Simulation summary

crystal, symmetry, case, theory, remark, theoretical energy band gap [eV], expt.
monoclinic ordered Al0.5Sc0.25In0.25N, P2/m, +2.4% uniaxial strain along [001], r²SCAN, -, 2.26, -
CdIn2Se4, P-42m, -0.5% biaxial strain in the (001) plane, LDA, -, 0.74, "unstrained CdIn2Se4 (α, P-42m): band gap 1.55 eV (indirect, photoconductivity)"
trigonal Ba2 Mn1 O6 Sn1, P-3m1, +0.5% uniaxial strain along [0001], PBE, -, 1.59, -
WTi2SnS8, C2/m, -2% uniaxial strain along [001], PBE, -, 0.00, -
trigonal Ag4 Li2 O3, P-3m1, at 4 GPa, rSCAN, -, 0.00, -
Zr3V2N5, Immm, -, r²SCAN, -, 0.00, -
orthorhombic ordered Hf0.5Zr0.5NbSi2, Pmm2, -, PBE, -, 0.00, -
MgTiO3, C2/m, -, HSE06, -, 5.20, MgTiO3 (R-3): band gap 3.7 eV (298 K)
rhombohedral Al2 Lu1 O6 Y1, R3, -, HSE06@PBE, -, 6.11, -
PbBrI, P3m1, +0.8% biaxial strain in the (0001) plane, GW (G0W0 from PBE), -, 3.38, -
hexagonal N1 Ru1, P-62m, -, r²SCAN, -, 0.00, -
orthorhombic Cr1 O12 Te1 W2, Pmmm, on the lattice of W2TeMoO12, r²SCAN, doubtful, 0.00, -
tetragonal Fe1 Hf1 Li1 O4, I-4m2, -, PBE, doubtful, 1.27, -
hexagonal Nb1 Re1 S2 Te2, P-6m2, -, PBE+D3(BJ), -, 0.00, -
rhombohedral As2 Sn2 Sr1, R-3m, -, HSE06+D3(BJ), "doubtful: the step to a band edge, which was taken from another method's bands, may not hold here", 0.00, -
CaV2O6, C2/m, at 6 GPa, LDA, -, 2.26, -
Sr3Zr2SnO9, P4/mmm, at 4 GPa, r²SCAN, -, 3.96, -
Mo1 S5 Se1 W2, -, isolated sheet, HSE06@PBE, -, 2.20, -
trigonal Al1 Ga2 N3, P3m1, -0.5% biaxial strain in the (0001) plane, PBEsol, -, 2.36, "Al1 Ga2 N3 (alloy, P63mc): band gap 4.09 eV (film, photoluminescence peak)"
InAlAsSb, Pm, -, r²SCAN, doubtful: the gap is so narrow that the bands may be crossed or inverted, 0.12, -
hexagonal ZnSe, -, -, HSE06@PBE, -, 2.34, "band gap 2.8 eV (wurtzite, 300 K, direct)"
orthorhombic ordered Ge0.5Si0.5O2, Cmmm, -1.5% biaxial strain in the (001) plane, HSE06@PBE, -, 5.28, -
HfSiZr2O8, I-42m, -, GW (G0W0 from PBE), -, 5.84, -
cubic B1 N1, F-43m, "+3% biaxial strain in the (111) plane, other dimensions held", B3LYP, -, 6.40, "unstrained B1 N1 (zincblende, F-43m): band gap 6.2 eV (298 K)"
rhombohedral F4 K1 Lu1, R-3m, -, r²SCAN, -, 6.96, -
cubic Ca1 O3 Ti1, Pm-3m, on the lattice of SrTiO3, PBE, -, 1.81, unstrained Ca1 O3 Ti1 (Pnma): band gap 3.6 eV (approximate)
Hg3Zn5S8, P3m1, +3% biaxial strain in the (0001) plane, HSE06@PBE, -, 1.44, -
ZnSnO3, R32, +1% biaxial strain in the (0001) plane, HSE06@PBE, -, 2.92, ZnSnO3 (phase not stated): band gap 3.5 eV (1e+20 carriers per cm³)
rhombohedral Cd3 S1 Se2, R3, -, PBE+D3(BJ), -, 0.71, -
BiInGa2O6, R3, -, r²SCAN, -, 2.33, -
orthorhombic ordered Si0.25Sn0.25Ge0.5O2, Cmmm, -, HSE06, -, 3.73, -
trigonal As2 Cd1 Si1, P3m1, -, PBE+D3(BJ), -, 0.00, "As2 Cd1 Si1 (chalcopyrite, I-42d): band gap 1.55 eV (298 K, direct)"